DFT results

crystal	space group	case	theory	remark	calculated smallest direct gap [eV]	experimental value
MgZnO2	R-3m	-	DFT-HSE06	-	4.491	MgZnO2 (alloy, P63mc): band gap = 4.5 eV (film)
PbSnSe2	No. 166	(11-20) slab, slab thickness = 8.7 Å	DFT-HSE06	-	1.478	-
ScNbSi2	No. 31	(010) slab, slab thickness = 13.9 Å	DFT (LDA)	doubtful: the gap is so narrow that the bands may be crossed or inverted	0.216	-
ordered Mg0.8Cd0.2S	No. 119	(100) slab, slab thickness = 6.0 Å	DFT-PBEsol	-	2.605	-
Cd2Zn3S3Se2	R3m	(11-20) surface, 6.0 Å film	DFT (LDA)	-	2.033	-
CsCl (cesium chloride)	-	film with its surfaces parallel to the (110) planes, thickness of about 8 Å, with substitution of the outermost Cs by Rb	PBE0@PBE	-	6.272	-
GaAl2As3	No. 119	-	HSE06@PBE	-	1.975	-
AlN (aluminum nitride)	No. 225	(001) slab, slab thickness = 12.2 Å	DFT-HSE06	-	4.324	AlN (F-43m): smallest direct gap = 5.93 eV (film, spectroscopic ellipsometry)
Bi2Sb2SeTe5	No. 6	two-dimensional crystal, thickness 1 layer	rev-vdW-DF2	-	1.090	-
diamond cubic silicon	-	(110) slab, H-capped slab of thickness 13.6 Å	rev-vdW-DF2	-	1.023	bulk Si (Fd-3m): smallest direct gap = 3.48 eV
tetragonal double perovskite Sr2GaSbO6	-	(100) slab, slab thickness = 5.5 Å	WC	-	2.155	-
BN (boron nitride)	No. 187	two-dimensional crystal, thickness 1 layer	non-SCC DFTB+LJ (tight binding)	-	3.937	BN (hexagonal (layered), P63/mmc): smallest direct gap = 6.42 eV (film, 300 K, photocurrent excitation spectroscopy)